Computed values

Calculations on Ta2NaRbO6 (space group Fm-3m) with MACE-MPA-0+D3(BJ) (machine-learned potential) yield a longitudinal sound speed in the polycrystalline material of 6.851 km/s, a polycrystalline transverse sound velocity of 3.983 km/s and an elastic Debye temperature θD of 561.3 K.
With rev-vdW-DF2, we obtain for GaBNAs (space group P-6m2) a Voigt–Reuss–Hill shear modulus of 41.14 GPa, an aggregate Young's modulus Y (VRH) of 103.0 GPa, a second-order elastic constant C11 of 371.4 GPa, a second-order elastic constant C12 of 128.3 GPa, a second-order elastic constant C13 of 2.66 GPa and a second-order elastic constant C33 of 25.46 GPa.
Calculations on Ba5CaGa2O2 (space group I4/mmm) with r2SCAN+D4 yield an average volume per atom of 30.0 A^3/atom.
With DFT-PBEsol, we obtain for Nb3VFe4Sb4 (space group P-43m) a longitudinal sound speed in the polycrystalline material of 5.760 km/s, a polycrystalline transverse sound velocity of 3.017 km/s and an elastic Debye temperature θD of 393.0 K.
Calculations on BaZnO2 (space group P3121) with mBEEF yield an average volume per atom of 17.1 A^3/atom. Experiment gives it a volume of 16.84 Å³/atom (diffraction).
Calculations on Zn3Cd2MgTe6 (space group Cm) with MACE-MPA-0+D3(BJ) (machine-learned potential) yield a Voigt–Reuss–Hill shear modulus of 14.80 GPa, an aggregate Young's modulus Y (VRH) of 40.06 GPa, a νH of 0.353, a longitudinal sound speed in the polycrystalline material of 3.501 km/s, a polycrystalline transverse sound velocity of 1.668 km/s and an elastic Debye temperature θD of 176.9 K.
With HSE06+BSE, we obtain for AlInMgO4 (space group R3m) (under uniaxial strain of +2% in the [0001] direction) a RI at 589 nm (incl. excitons) of 1.902.
Calculations on GaAlNSb (space group P3m1) with DFT-r2SCAN yield an average volume per atom of 18.1 A^3/atom.
Calculations on AlIn4P4As (space group Imm2) ((010) in-plane biaxial strain of -1.5%) with DFT-r2SCAN yield an E_strain of 4.942 meV per atom and an average in-plane stress (σxx + σyy)/2 (tensile > 0) of -2.119 GPa.
Calculations on Ag2MgSiSe4 (space group I-4) with HISS yield a calculated Eg (direct) of 2.797 eV, an orientationally averaged effective hole mass (harmonic average) of 0.926 m_0, a Voigt–Reuss–Hill shear modulus of 16.69 GPa, an aggregate Young's modulus Y (VRH) of 45.31 GPa, a second-order elastic constant C11 of 68.81 GPa and a second-order elastic constant C12 of 44.46 GPa.
With DFT (LDA), we obtain for Al4Ga2P5As (space group P3m1) an average volume per atom of 20.4 A^3/atom.
Calculations on SnFe4Y2Si3 (space group Amm2) with PBEsol+DMFT yield a largest local d moment surviving at long times in the paramagnet of 1.218 Bohr magnetons, a maximum instantaneous local moment of a d shell of 2.084 Bohr magnetons and a mass enhancement factor of 2.469.
With DFT-r2SCAN, we obtain for TaSiP (space group P4/nmm) (in the TaSiAs lattice) a density of electronic states g(E) within roughly 0.2 eV on either side of the Fermi level of 0.237 states/eV per atom, a direction-averaged Drude plasma frequency of 2.523 eV, an intraband plasma energy for polarisation parallel to the basal plane of 2.569 eV, a free-carrier plasma energy in the c direction of 2.427 eV, a directionally averaged resistivity–mean free path product of 33.53 10⁻¹⁶ Ω m² and an in-plane ρ0 × λ (⊥ c) of 31.40 10⁻¹⁶ Ω m².
Calculations on In2Zn2NiPdTi2 (space group P-4m2) (in the Zr2PdNiZn2In2 lattice) with HISS yield a density of electronic states g(E) within roughly 0.2 eV on either side of the Fermi level of 0.358 states/eV per atom.
With optB88-vdW+U, we obtain for nickel gallium sulfide (space group C2/m) (under uniaxial strain of -3% in the [010] direction) a highest spin moment of any atom of 1.575 Bohr magnetons.
With r2SCAN+rVV10, we obtain for Ge3S2Te (space group P-3m1) (remark: doubtful: the gap is so narrow that the bands may be inverted) an orientationally averaged effective hole mass (harmonic average) of 0.029 m_0.
With DFT-HSE06, we obtain for ZnCdMg6Se8 (space group P4/mmm) a calculated Eg (direct) of 0.802 eV.
Calculations on Y3ScO (space group Pm-3m) with DFT (LDA) yield an average volume per atom of 21.3 A^3/atom.
With HISS, we obtain for AlCo2Si (space group Fm-3m) ((110) in-plane biaxial strain of +0.8%) a softest optical mode frequency at q = 0 (negative if unstable) of 259.6 cm⁻¹.
With DFT-PBEsol, we obtain for GaIn3Y4Se2 (space group Pm) (under uniaxial strain of +2.4% in the [010] direction) a softest optical mode frequency at q = 0 (negative if unstable) of 52.11 cm⁻¹.
Calculations on Hg4BeSe5 (space group I-4) with PET-OMat-S+D3(BJ) (machine-learned potential) yield a bulk elastic modulus of 53 GPa.
Calculations on Cs2SrMnI2Br4 (space group I4/mmm) with LDA+U+SOC yield a net spin moment of 0.50 Bohr magnetons per atom.
Calculations on V2HfN3 (space group P-6m2) with DFT-PBEsol yield an average volume per atom of 9.4 A^3/atom.
With DFT-PBEsol, we obtain for Zn3SSeTe (space group Cm) a conduction-band effective mass of 0.11 m_0.
Calculations on CuZr2Ge (space group P4/mmm) with DFT-r2SCAN yield a crystal density of 7.407 g/cm³, an avg. NN distance rNN of 2.878 Å, a lattice parameter a of 4.361 Å, a unit-cell parameter c of 3.756 Å and an average Zr-site bond length (12 nearest neighbors) of 2.946 Å.
With DFT-HSE06, we obtain for Cr2AgScO8 (space group I-4m2) (at 5 GPa) a (V − V0)/V0 of -4.459 %.
Calculations on 3R-MoTe2 (space group R3m) (+3% biaxial strain in the (0001) plane) with B3LYP yield a calculated Eg (direct) of 1.704 eV. In the lab, unstrained MoTe2 (P63/mmc) shows a smallest direct gap of 1.03 eV (room-temperature photoluminescence).
Calculations on Sr3PbS4 (space group Pm-3m) with DFT-PBEsol yield an average volume per atom of 26.4 A^3/atom.
With optPBE-vdW, we obtain for Ti3RuCN3 (space group R3m) a density of electronic states g(E) within roughly 0.2 eV on either side of the Fermi level of 0.514 states/eV per atom.
With DFT-r2SCAN, we obtain for Cu2Au4Ni (space group I4/mmm) an average volume per atom of 15.8 A^3/atom.
With DFT-PBEsol, we obtain for K3RbI4Br2Cl2 (space group P1) (remark: doubtful) an orientationally averaged effective hole mass (harmonic average) of 1.952 m_0.
Calculations on GaBP2 (space group P-4m2) (at 2 GPa) with LC-ωPBE yield a calculated E_gap of 5.49 eV.